Calculated properties

formula & space group & case & theory & remark & average volume per atom [Å^3/atom] & measured \\
\hline
ordered HgS0.25Se0.25Te0.5 & P3m1, #156 & - & PBE & - & 33 & - \\
Co7Fe8Ni & P4/mmm, #123 & +0.5% (001) biaxial strain & PBE & - & 12 & - \\
Ag5F3I2 & Immm, #71 & at 4.5 gigapascals & MACE-MPA-0+D3(BJ) (machine-learned potential) & - & 18 & - \\
O9Sr3Ti2Zr & P4/mmm, #123 & - & MACE-MPA-0 (machine-learned potential) & - & 13 & - \\
ordered HgS0.6Se0.2Te0.2 & Imm2, #44 & - & rSCAN & - & 29 & - \\
CuPTe2 & R3m, #160 & at 4 gigapascals & WC & doubtful: it relaxed to a cell whose proportions differ from the given one's by over 8% & 20 & - \\
ordered PbS0.8Se0.2 & I-4m2, #119 & - & RPBE & - & 40 & - \\
CCdFKO3 & P-6m2, #187 & - & PBE & - & 15 & volume = 14.44 Å³/atom (293 K, diffraction) \\
ordered HgSe0.5Te0.5 & R3m, #160 & at 6 gigapascals & PBE+D3 & - & 29 & - \\
TiCoIr & Imma & - & SevenNet-l3i5 (machine-learned potential) & - & 14 & - \\
Nb2O5 (niobia) & Pmmn, #59 & ε_[001] = +2%, uniaxial & PBEsol & - & 14 & unstrained Nb2O5 (C2/c): volume = 11.91 Å³/atom (diffraction) \\
SnSi4Ge5 & R3m & -1% biaxial strain in the (11-20) plane & MACE-MPA-0 (machine-learned potential) & - & 23 & - \\
NiSiTa & F-43m, #216 & - & WC & - & 15 & - \\
Cu2PtTi & F-43m, #216 & - & SevenNet-0 (machine-learned potential) & - & 14 & - \\
BiSe (bismuth monoselenide) & P21/c, #14 & - & PBE+D3(BJ) & - & 30 & BiSe (Fm-3m): volume = 26.87 Å³/atom (diffraction) \\
Al3As7Ga4 & R3m, #160 & R3m atomic arrangement with 43% mixed pairs & GFN1-xTB (tight binding) & - & 23 & - \\
beta-mercuric sulfide & F-43m, #216 & - & r²SCAN & - & 26 & volume = 25.05 Å³/atom (diffraction) \\
TaMnRuAl & F-43m & -0.5% biaxial strain in the (001) plane & LDA & - & 13 & - \\
α-quartz silicon dioxide & P3221, #154 & - & PET-MAD-S 1.6 (machine-learned potential) & - & 13 & volume = 12.58 Å³/atom (diffraction) \\
zinc-blende ZnSe & F-43m & -1% uniaxial strain along [111] & MACE-MPA-0 (machine-learned potential) & - & 24 & unstrained ZnSe (F-43m): volume = 22.76 Å³/atom (diffraction) \\
S4Se4TaW3 & P3m1, #156 & ε_[1-100] = -1%, uniaxial & GFN1-xTB (tight binding) & - & 18 & - \\
K2SnCl6 & P21/c & +1.6% biaxial strain in the (010) plane & r²SCAN & - & 29 & unstrained K2SnCl6 (P4/mnc): volume = 27.61 Å³/atom (diffraction) \\
SiGe & P3m1 & - & PET-OMat-S (machine-learned potential) & - & 22 & - \\
PPbSbZn & I212121, #24 & - & PBE & - & 29 & - \\
BaO2Zr & R3m, #160 & - & SevenNet-0 (machine-learned potential) & - & 21 & - \\
ordered In0.75Al0.25As & P1, #1 & Cm atomic arrangement with 42% mixed pairs & PBE & - & 28 & - \\
B4Co3Ni5 & Amm2, #38 & - & PET-OMat-S (machine-learned potential) & - & 9 & - \\
beta-K2CO3 & C2/c & +0.5% uniaxial strain along [010] & SevenNet-0 (machine-learned potential) & - & 16 & unstrained K2CO3 (P21/c): volume = 15.66 Å³/atom (diffraction) \\
Cs2SiF6 (caesium hexafluorosilicate) & Fm-3m, #225 & ε_[111] = -2%, uniaxial & LDA & - & 18 & unstrained Cs2SiF6 (Fm-3m): volume = 19.52 Å³/atom (diffraction) \\
Al2LaO6Sc & P-3m1, #164 & - & PBE & - & 12 & - \\
AsGa6P5 & R3, #146 & - & vdW-DF-cx & - & 21 & - \\
2H-elemental silver & - & - & SevenNet-0 (machine-learned potential) & - & 18 & volume = 17.81 Å³/atom (diffraction) \\